First-principles data

* Cd2Si2As3I3 [Cm]: revPBE (remark: doubtful: it includes the strain energy of another functional's geometry) E_f -0.15 eV per atom
* ordered MgGe0.5Sn0.5O3 [Cc, monoclinic]: SevenNet-l3i5+D3(BJ) (machine-learned potential) E_f -2.06 eV per atom
* Na2CdPb [F-43m, cubic]: DFT (LDA) E_f -0.25 eV per atom
* ordered Hf0.5Ti0.5O2 [P-4m2, tetragonal]: DFT-PBEsol (remark: doubtful: it includes the strain energy of another functional's geometry) E_f -3.20 eV per atom [observed: HfTiO4 (orthorhombic alpha-PbO2 type, disordered, Pbcn): formation enthalpy -2034 kJ/mol (powder, 298 K, oxide-melt solution calorimetry with tabulated oxide enthalpies)]
* CsSnI2Br perovskite [P4/mmm]: DFT-PBEsol E_f -1.18 eV per atom
* In2GaAlS6 [P-6m2]: DFT-PBE E_f -0.62 eV per atom
* Cd3S2Se [P-3m1, trigonal]: PBE+D3(BJ) E_f -0.57 eV per atom
* ordered Ge0.5Si0.5O2 [P321, trigonal], P321 ordering, 62% unlike pairs: DFT-PBEsol E_f -2.25 eV per atom
* ordered Cd0.5Zn0.5Ga2O4 [F-43m, cubic]: SCAN E_f -1.94 eV per atom
* FeCo2Ni4Au [Pmm2]: vdW-DF2 (remark: doubtful: it includes the strain energy of another functional's geometry) E_f 0.20 eV per atom
* MgZn2O3 [P3m1, trigonal], P3m1 ordering, 33% unlike pairs: DFT-PBEsol (remark: doubtful: it includes the strain energy of another functional's geometry) E_f -1.83 eV per atom
* LiAg2Bi [Fm-3m, cubic]: DFT (LDA) (remark: doubtful: it includes the strain energy of another functional's geometry) E_f -0.11 eV per atom
* SrFePt [Imma]: DFT-PBEsol E_f -0.25 eV per atom
* Al6PAs3Sb2 [P3m1, trigonal]: DFT-PBEsol (remark: doubtful: it includes the strain energy of another functional's geometry) E_f -0.30 eV per atom
* Bi4Se3 [R-3m]: r2SCAN+rVV10 (remark: doubtful: it includes the strain energy of another functional's geometry) E_f -0.30 eV per atom
* VMoO5 (vanadyl molybdate) [I4mm, tetragonal]: revPBE E_f -1.92 eV per atom
* bulk Janus 3R-MoSSe: optB88-vdW E_f -0.85 eV per atom
* xenotime-type gadolinium arsenate: PBE+U E_f -2.81 eV per atom
* AlGa2P2As [Imm2]: DFT (LDA) E_f -0.43 eV per atom
* Ni2Ga2Sn [P-4c2, tetragonal]: DFT-PBE E_f -0.16 eV per atom
* ordered In0.5Ga0.5P0.5Sb0.5 [R3m, rhombohedral]: PET-OMat-S (machine-learned potential) E_f -0.08 eV per atom
* CdHgZnS3 [P3m1, trigonal]: PBE+D3(BJ) E_f -0.62 eV per atom
* BiSbTe4 [P-6m2, hexagonal]: PET-OMat-S (machine-learned potential) (remark: doubtful: it includes the strain energy of another functional's geometry) E_f 0.08 eV per atom
* Rb2EuTa2O7 [Cmcm, orthorhombic]: PBE+U E_f -3.12 eV per atom